Calculated properties

PtInAl in I-4m2, Ag substituting for Pt, under +3.6% of biaxial strain in the (001) plane, 12.5% Ag by PBEsol → length of lattice vector a 4.510 Å, unit-cell parameter c 5.949 Å, average of the 8 shortest interatomic distances from the doping site 2.787 Å, change in cell volume per atom 0.784 %
monoclinic GaInO3 in C2/m by PBE → length of lattice vector a 13.20 Å, cell parameter along the b axis 3.265 Å, unit-cell parameter c 6.087 Å, calculated density 6.014 g/cm^3, average nearest-neighbor distance 1.923 Å, β angle of the conventional unit cell 101.8 deg
hexagonal MoN in P6_3/mmc, Bi_Mo defect (site 1 of 2), substituted fraction x = 1/16 by LDA → length of lattice vector a 2.861 Å, unit-cell parameter c 11.36 Å, average of the 6 shortest interatomic distances from the doping site 2.364 Å, change in cell volume per atom 3.811 %
orthorhombic perovskite CdO3Sn by PBEsol → length of lattice vector a 5.587 Å, cell parameter along the b axis 7.903 Å, unit-cell parameter c 5.469 Å, calculated density 7.677 g/cm^3, average nearest-neighbor distance 2.102 Å, min. internuclear distance 2.057 Å [measured: a = 7.8 Å (perovskite, monoclinic pseudocubic cell, 8 formula units, on the paper's own axes), density = 7.615 g/cm³ (perovskite type, X-ray cell volume)]
orthorhombic Co2Mn2N in Cmmm by PBEsol → length of lattice vector a 5.639 Å, cell parameter along the b axis 6.387 Å, unit-cell parameter c 2.753 Å
cubic Cl6Tl2W in Fm-3m by PBE → length of lattice vector a 10.07 Å [measured: a = 9.87 Å (K2PtCl6 type)]
GaInS2, two-dimensional crystal by PBEsol → length of lattice vector a 3.694 Å, average nearest-neighbor distance 2.427 Å, z_max − z_min of the atomic positions 4.920 Å, avg. distance from Ga to its 4 NNs 2.431 Å
trigonal ClPZr in P3m1, Se_Cl defect, +2.4% (0001) epitaxial strain, dopant fraction 1/9 by PBE+D3(BJ) → length of lattice vector a 3.744 Å, unit-cell parameter c 5.788 Å, average of the 3 shortest interatomic distances from the doping site 2.729 Å, change in cell volume per atom -1.351 %
tetragonal As2Ru2Sr in I4/mmm by PBEsol → length of lattice vector a 4.170 Å, unit-cell parameter c 10.99 Å, calculated density 7.638 g/cm^3, average nearest-neighbor distance 2.596 Å, min. internuclear distance 2.414 Å [measured: a = 4.171, c = 11.184 Å (ThCr2Si2-type tetragonal, powder XRD)]
orthorhombic B6Ta5 in Cmmm, N_B defect (site 3 of 3), dopant: N, 16.7% by r2SCAN → length of lattice vector a 3.091 Å, cell parameter along the b axis 24.61 Å, unit-cell parameter c 3.178 Å, average of the 2 shortest interatomic distances from the doping site 2.145 Å, change in cell volume per atom 3.280 %
Pd2Si in P31m by PBE → length of lattice vector a 6.533 Å, unit-cell parameter c 3.511 Å
B2 TiZn in Pm-3m by PBE → length of lattice vector a 3.145 Å [measured: a = 3.146 Å (B2 (CsCl type))]
L12 Rh3Ti by PBEsol → length of lattice vector a 3.799 Å, calculated density 10.80 g/cm^3, average nearest-neighbor distance 2.686 Å, avg. distance from Rh to its 12 NNs 2.686 Å [measured: a = 3.821 Å (AuCu3 type), density = 10.51 g/cm³]
tetragonal Ge5PbSi4 in I-4m2 by PBE → length of lattice vector a 4.051 Å, unit-cell parameter c 29.10 Å
TeO2 in P43212 by PBEsol → length of lattice vector a 4.821 Å, unit-cell parameter c 7.446 Å, calculated density 6.126 g/cm^3, average nearest-neighbor distance 1.918 Å, min. internuclear distance 1.918 Å [measured: a = 4.79 Å (α (paratellurite), single crystal), density = 6 g/cm³ (paratellurite, 293 K)]
PdHfO3 in R-3 by PBE → length of lattice vector a 5.490 Å, unit-cell parameter c 14.78 Å, calculated density 8.595 g/cm^3
ZrTiTe4 in P2/m, V substituting for Ti, 1 in 4 by PBE+D3(BJ) → length of lattice vector a 6.453 Å, cell parameter along the b axis 3.780 Å, unit-cell parameter c 6.548 Å, average of the 6 shortest interatomic distances from the doping site 2.760 Å, change in cell volume per atom -0.596 %
trigonal AlAsGaSb in P3m1 by PBE → length of lattice vector a 4.235 Å, unit-cell parameter c 6.956 Å
HgTi3 in Pm-3m, Cd substituting for Hg, 1 in 8 by LDA → length of lattice vector a 4.037 Å, average of the 12 shortest interatomic distances from the doping site 2.851 Å, change in cell volume per atom 0.048 %
orthorhombic Pb2TiZr in Pmma by LDA → length of lattice vector a 8.281 Å, cell parameter along the b axis 4.116 Å, unit-cell parameter c 5.038 Å
orthorhombic HfSe8Ti2Zr in Pmm2 by PBEsol → length of lattice vector a 3.608 Å, cell parameter along the b axis 5.203 Å, unit-cell parameter c 15.85 Å
Ga3Al3N2P4 in Cm, Cd substituting for Al (site 3 of 3), 11.1% Cd by LDA → length of lattice vector a 13.48 Å, cell parameter along the b axis 3.584 Å, unit-cell parameter c 8.662 Å, d_avg (doped site to nearest atom) 2.193 Å, change in cell volume per atom 0.711 %
orthorhombic Ba3O9SnZr2 in Cmmm by r2SCAN → length of lattice vector a 5.902 Å, cell parameter along the b axis 17.70 Å, unit-cell parameter c 4.194 Å, calculated density 6.496 g/cm^3, average nearest-neighbor distance 2.251 Å, avg. distance from Ba to its 12 NNs 2.956 Å
tetragonal Al2Pt in I4/mmm, Cu_Pt defect, +1% (001) epitaxial strain, dopant fraction 1/8 by PBEsol → length of lattice vector a 4.211 Å, unit-cell parameter c 5.785 Å, average of the 8 shortest interatomic distances from the doping site 2.516 Å, change in cell volume per atom -0.674 %
rhombohedral AlGaSb2 in R3m, Ge_Ga defect, substituted fraction x = 1/7 by PBE → length of lattice vector a 4.415 Å, unit-cell parameter c 21.62 Å, average of the 4 shortest interatomic distances from the doping site 2.752 Å, change in cell volume per atom 0.917 %
monoclinic Mo3S5Se3W in Cm, Re_Mo defect (site 1 of 3), substituted fraction x = 1/6 by PBE+D3(BJ) → length of lattice vector a 25.27 Å, cell parameter along the b axis 3.182 Å, unit-cell parameter c 5.508 Å, average of the 6 shortest interatomic distances from the doping site 2.458 Å, change in cell volume per atom -1.106 %
hexagonal AlCMoNb in P-6m2, Cd_Al defect (next to 6 Al and 6 Nb), dopant: Cd, 12.5% by PBE → length of lattice vector a 3.089 Å, unit-cell parameter c 13.72 Å, average of the 12 shortest interatomic distances from the doping site 3.011 Å, change in cell volume per atom 1.262 %
Hg2ZnTe3 in Cm by PBE → length of lattice vector a 7.966 Å, cell parameter along the b axis 13.78 Å, unit-cell parameter c 4.571 Å
Mo2PAs3 in Cm by PBEsol → length of lattice vector a 8.906 Å, cell parameter along the b axis 3.245 Å, unit-cell parameter c 7.634 Å
monoclinic HfO8Ti2Zr in P2 by PBEsol → length of lattice vector a 4.775 Å, cell parameter along the b axis 5.612 Å, unit-cell parameter c 5.011 Å
antiferrodistortive O3SrTi by PBE → length of lattice vector a 5.557 Å, unit-cell parameter c 7.897 Å [measured: a = 5.51, c = 7.798 Å (tetragonal, below 105 K)]
rhombohedral Bi2GeSe4 in R3m, Sb_Ge defect, substituted fraction x = 1/4 by r2SCAN+rVV10 → length of lattice vector a 4.102 Å, unit-cell parameter c 39.95 Å, average of the 3 shortest interatomic distances from the doping site 2.717 Å, change in cell volume per atom 1.560 %